Calculated properties

- trirutile magnesium antimonate, neutral Sb vacancy, relative to the pure elements, supercell of 36 atoms: PBEsol energy of formation 13.4 eV
- CoNiAl2, (110) thin film, around 10 Å in thickness: r2SCAN magnetic moment per atom 0.2 μB/atom
- germanium(IV) oxide, (001) thin film, ≈7 Å thick, Ge → Si substitution at the outermost Ge sites: PBE calculated band gap 0.6 eV
- ordered In0.5Ga0.5Bi in #156, (11-20) facet, 9.2 Å thick film: PBE ionization potential 4.1 eV
- ordered Ta0.5Nb0.5N in #5: PET-OMAD-S (machine-learned potential) volume per atom 11 Å3/atom
- ordered Hf0.5Ti0.5Si2 in #22, substitutional W impurity at the Hf site, 1-in-6 replacement: PBE cell length a 4.911 Å, lattice constant b 8.433 Å, cell length c 8.728 Å, average distance from the dopant site to its 10 nearest neighbors 2.700 Å, per-atom volume change ΔV/V0 -1.730 %
- TiNbCN in #123: r2SCAN mean density of states in a window of roughly ±0.4 eV centred on EF 0.369 states/eV per atom
- molybdenum in #229, (110) facet, 8.9 Å thick film: PBE specific surface energy 2.9 J m-2; vs experiment: Mo (bcc, Im-3m): mean surface energy = 2.2 J/m²
- LiBiSeTe in #31, (100) facet, 8.9 Å thick film: optB88-vdW ionization potential 5.0 eV
- ZrTi2N3 in #164: rSCAN mean density of states in a window of roughly ±0.4 eV centred on EF 0.378 states/eV per atom
- zinc-blende aluminium arsenide, (110) facet, 4.1 Å thick film: PBEsol+D3(BJ)-ATM electron affinity 3.8 eV; vs experiment: AlAs (zincblende, F-43m): electron affinity = 3.5 eV (298 K)
- ordered W0.5Mo0.5Si2 in #59, neutral Mo vacancy, relative to the pure elements, supercell of 24 atoms: LDA (remark: doubtful: it includes the strain energy of another functional's geometry) energy of formation 4.1 eV
- FeB-type titanium monosilicide, (100) facet, 9.8 Å thick film: PW91 (remark: doubtful: it includes the strain energy of another functional's geometry) specific surface energy 2.4 J m-2
- CuPt-ordered GaAs0.5Sb0.5, (11-20) facet, 6.4 Å thick film: PBE electron affinity 4.6 eV
- Zn6P3I2Cl, sheet: PBE (remark: doubtful: it includes the strain energy of another functional's geometry) ΔEf -0.4 eV per atom
- W2S3Se in P3m1, Cl substituting for S (site 5 of 6), 5.56% Cl: PBE+D3(BJ) cell length a 3.178 Å, cell length c 24.64 Å, average distance from the dopant site to its 3 nearest neighbors 2.501 Å, per-atom volume change ΔV/V0 -0.116 %
- YCo2Ni2B in #21: SevenNet-l3i5 (machine-learned potential) bulk modulus K 162 GPa
- GeSiN2O, (100) thin film, ~10 Å thick, indexed on the ordered crystal's axes: PBE0@PBE calculated band gap 5.1 eV
- Fe2CoNi in P4/mmm, (110) surface, 5.4 Å film: PBE specific surface energy 2.3 J m-2
- ordered SnSi1.5Ge0.5C2 in #8: optB88-vdW mean density of states in a window of roughly ±0.4 eV centred on EF 0.088 states/eV per atom
- Pb3SSe2 in #71: MACE-MPA-0 (machine-learned potential) volume per atom 29 Å3/atom
- ordered Sc0.8Al0.2N in #139, (110) facet, 8.8 Å thick film: PBEsol ionization potential 3.6 eV
- ordered Sn0.25Si0.25Ge0.5 in #160, substitutional Al impurity at the Si site, 1-in-7 replacement: PBE mean density of states in a window of roughly ±0.4 eV centred on EF 0.128 states/eV per atom
- corundum-type diindium trioxide, (0001) facet, 4.9 Å thick film: PBE calculated Eg^dir 1.161 eV; vs experiment: bulk In2O3 (Ia-3): band gap = 2.7 eV
- Hf4WC5 in #166, substitutional Ta impurity at the Hf site (site 1 of 2), 1-in-12 replacement: PBE (remark: doubtful: it includes the strain energy of another functional's geometry) ΔE_sub 0.7 eV
- Mo2CoS4 in C2/m: PBE cell length a 12.39 Å, lattice constant b 3.201 Å, cell length c 5.921 Å, ρ 5.904 g/cm3, avg. NN distance rNN 2.332 Å, conventional unit-cell parameter β 114.8 deg; vs experiment: a = 13.091, b = 3.277, c = 5.897 Å (diffraction, on the paper's own axes)
- HFeSe2 in #58, substitutional Mg impurity at the Fe site, +0.8% biaxial strain in the (001) plane (indexed on the ordered cell), 12.5% Mg doping: PBEsol cell length a 5.243 Å, lattice constant b 5.842 Å, cell length c 3.670 Å, average distance from the dopant site to its 6 nearest neighbors 2.549 Å, per-atom volume change ΔV/V0 2.082 %
- zinc tin nitride in #187, neutral H interstitial, 32 atoms/cell: PBEsol mean density of states in a window of roughly ±0.4 eV centred on EF 0.050 states/eV per atom
- α-gallium mononitride, substitutional Si impurity at the N site, 1-in-18 replacement: PBE+D3(BJ) (remark: doubtful: it includes the strain energy of another functional's geometry) ΔE_sub 5.3 eV
- zinc-blende aluminium antimonide, substitutional As impurity at the Sb site, 1-in-16 replacement: PBEsol ΔE_sub -0.5 eV
- SiGe in P1, P substituting for Ge (site 6 of 6), 1 in 24: r2SCAN cell length a 3.905 Å, lattice constant b 6.799 Å, cell length c 10.35 Å, average distance from the dopant site to its 4 nearest neighbors 2.361 Å, per-atom volume change ΔV/V0 -0.608 %
- ordered Mg0.5Zn0.5Cl2 in #10, 2D sheet, number of layers: 2: PBE+D3 electron affinity 3.4 eV